DFT results

## Pt4S2SbSe5 (space group Cm), dopants close together
vdW-DF results
electronic DOS in a window of about ±0.4 eV centered on the Fermi energy: 0.244 states/eV per atom

## CGa2O (space group R3m)
SevenNet-l3i5 (machine-learned potential) results
mean atomic volume: 12.8 Å3/atom

## Ag2GeS3 (space group Cmc21), (100) surface, 11.7 Å film
PBEsol results
E_surf: 0.16 J/m2

## CaO2Pb (space group Pmma), (100)-oriented surface, 4.9 Å thin film
RPBE+D3 results
remark: doubtful: it includes the strain energy of another functional's geometry
E_surf: 0.42 J/m2

## 2H-S2Sn, 2D slab, 2-layer stack
revPBE+D3(BJ) results
energy of cleavage: 0.60 J/m2

## Ga3Ni2 (space group P-3m1)
PBEsol results
remark: doubtful: it includes the strain energy of another functional's geometry
formation energy from the elements: -0.45 eV atom⁻¹

## InGaSeTe (space group R3m), sheet, 1 layer
HSE06 results
remark: doubtful
ionization potential: 5.31 eV

## AsCdPSn (space group I212121)
r2SCAN results
formation energy from the elements: -0.18 eV atom⁻¹

## HfSSe (space group P3m1), 2D slab, 2-layer stack
HSE06 results
remark: doubtful
ionization potential: 6.15 eV

## In3K (space group Fm-3m), (110)-oriented surface, 8.0 Å thin film
PBE results
remark: doubtful: it includes the strain energy of another functional's geometry
E_surf: 0.15 J/m2

## BeO2Zn (space group I-42d), (110)-oriented surface, 9.0 Å thin film
SCAN results
electron affinity (EA): 3.39 eV

## AlCsMo2O8 (space group P-3m1), Al_Mo^{0} defect, 36-atom cell, μ_i = μ_i(pure element)
PBEsol results
E_f: 5.16 eV

## rocksalt AsSn (space group Fm-3m), (001)-oriented surface, 8.6 Å thin film
PBE results
work function φ: 4.12 eV

## tetragonal Si2W, (110)-oriented surface, 4.6 Å thin film
PBE results
electronic DOS in a window of about ±0.2 eV centered on the Fermi energy: 0.747 states/eV per atom

## Na3Sb (space group Cmcm), Sn_Sb defect, -1.2% biaxial strain in the (11-20) plane, 1/8 doping
LDA results
total magnetic moment per cell: 0.995 Bohr magnetons
maximum site-projected spin moment: 0.569 Bohr magnetons

## CCaFKO3 (space group P-6m2), (11-20)-oriented surface, 12.9 Å thin film
HSE06@PBE results
electron affinity (EA): 1.48 eV

## CCrNTi (space group P4/mmm)
LDA results
remark: not the ground state
magnetic moment: 0.39 μB per atom

## Co6Fe (space group R-3m)
MEAM (force field) results
elastic tensor component C44: 82.65 GPa
polycrystalline Poisson's ratio ν (Hill average): 0.310
polycrystalline longitudinal elastic wave velocity v_l: 6.066 km/s
polycrystalline shear wave velocity: 3.182 km/s
Debye temperature from elastic constants: 473.6 K

## SSeSn (space group P21/m)
HSE06@PBE results
computed bandgap energy: 1.43 eV
experiment: SSeSn (alloy, P-3m1): band gap = 1.59 eV (nanostructure, diffuse reflectance)

## CdHg4Se5 (space group I-4m2)
PBE results
mean atomic volume: 30.6 Å3/atom

## NiPtSi2 (space group P4mm), (110)-oriented surface, 9.2 Å thin film
PBEsol results
work function φ: 4.92 eV

## CGe5Si6 (space group P3m1), Sb_Ge defect (site 1 of 5), on 1 of 15 sublattice sites
PBEsol results
electronic DOS in a window of about ±0.4 eV centered on the Fermi energy: 0.117 states/eV per atom

## Cu4Ga3InO8 (space group P2/m)
WC results
computed max. energy gap near E_F: 0.659 eV
computed gap between the highest occupied and lowest unoccupied levels: 0.659 eV

## NaCl-type STh
LDA results
mean atomic volume: 22.3 Å3/atom
experiment: volume = 22.93 Å³/atom (diffraction)

## anti-ThCr2Si2-type BiCe2O2, (101)-oriented surface, 3.9 Å thin film
PBE results
magnetic moment: 0.25 μB per atom

## layered LiO2Ti (space group R-3m)
PBEsol results
electronic DOS in a window of about ±0.4 eV centered on the Fermi energy: 0.399 states/eV per atom

## NbS4Te4W3 (space group R3m)
PBE+D3(BJ) results
mass density: 8.530 g/cm3
average nearest-neighbor distance: 2.522 angstrom
unit cell dimension a: 6.757 angstrom
cell parameter along the c axis: 18.95 angstrom
mean interatomic distance between tungsten and its 6 nearest neighbouring atoms: 2.572 angstrom
mean interatomic distance between niobium and its 6 nearest neighbouring atoms: 2.607 angstrom

## Ag3Li3Sn2 (space group Pmmm)
rSCAN results
electronic DOS in a window of about ±0.4 eV centered on the Fermi energy: 0.297 states/eV per atom

## AuCuSn2, thin film exposing the (10-10) face, roughly 7 Å in thickness, outermost Sn sites occupied by Bi
PBE results
work function φ: 4.16 eV

## AlInO3 (space group P63/mmc), (10-10)-oriented surface, 5.6 Å thin film
LDA results
remark: doubtful: it includes the strain energy of another functional's geometry
E_surf: 1.10 J/m2

## GaAlP2 (space group R3m), neutral Ga vacancy, 28-atom cell
r2SCAN results
total magnetic moment per cell: 3 Bohr magnetons
maximum site-projected spin moment: 0.277 Bohr magnetons

## zincblende SZn (space group F-43m), (110)-oriented surface, 7.6 Å thin film
PBEsol results
computed direct band gap: 2.477 eV
experiment: bulk SZn (zincblende, F-43m): band gap = 3.7 eV (300 K)